First-principles data

crystal; space group; system; method; remark; result; experiment
tetragonal O4TiV(100); I-4m2; slab thickness = 3.8 Å; DFT-PBE; -; "average nearest-neighbor distance 1.819 Å; distance between the top and bottom atomic planes of the slab 2.269 Å; minimum interatomic distance 1.725 Å"; -
monoclinic B4Fe3Ni5; Pm; -; SevenNet-l3i5 (machine-learned potential); -; average volume per atom 8.9 A^3/atom; -
Ru(10-10); -; slab thickness = 18.6 Å; DFT-PBE; doubtful: it includes the strain energy of another functional's geometry; E_surf 2.99 J/m2; -
GeZrO4; Cmmm; (010) surface, 6.7 Å film; HSE06@PBE; -; EA 5.12 eV; -
trigonal MgO4Zn3(11-20); P3m1; slab thickness = 4.9 Å; HSE06@PBE; -; calculated bandgap 3.65 eV; MgO4Zn3 (alloy, P63mc): band gap 3.83 eV (film, optical absorption)
tetragonal Fe2Ni(110); I4/mmm; slab thickness = 8.6 Å; DFT-PBEsol; -; total magnetic moment per atom 1.96 Bohr magnetons per atom; -
orthorhombic N2NbTa(010); Imm2; slab thickness = 5.7 Å; DFT (LDA); -; "average nearest-neighbor distance 2.052 Å; distance between the top and bottom atomic planes of the slab 4.124 Å; minimum interatomic distance 1.971 Å"; -
tetragonal BiCuOTe(100); P4/nmm; slab thickness = 4.1 Å; DFT-PBE; -; near-Fermi-level density of states (DOS, window half-width ≈ 0.2 eV) 0.140 states/eV per atom; -
hexagonal Pt2Si3; P63/mmc; neutral Pt self-interstitial (Pt_i), simulation box of 30 atoms; DFT-PBE; -; near-Fermi-level density of states (DOS, window half-width ≈ 0.4 eV) 0.257 states/eV per atom; -
YCl; -; sheet; hybrid DFT (HSE06); -; calculated bandgap 0.00 eV; -
hexagonal Mo3Se2Te6W; P-6m2; I-for-Se substitution (I_Se), on 1 of 6 sublattice sites; vdW-DF-cx; doubtful; "total spin magnetic moment of the cell 0.000 μB; largest atomic spin magnetic moment 0.000 μB"; -
rhombohedral InO3Sc(11-20); R3c; slab thickness = 8.0 Å; vdW-DF-cx; -; E_vac − E_VBM 6.38 eV; -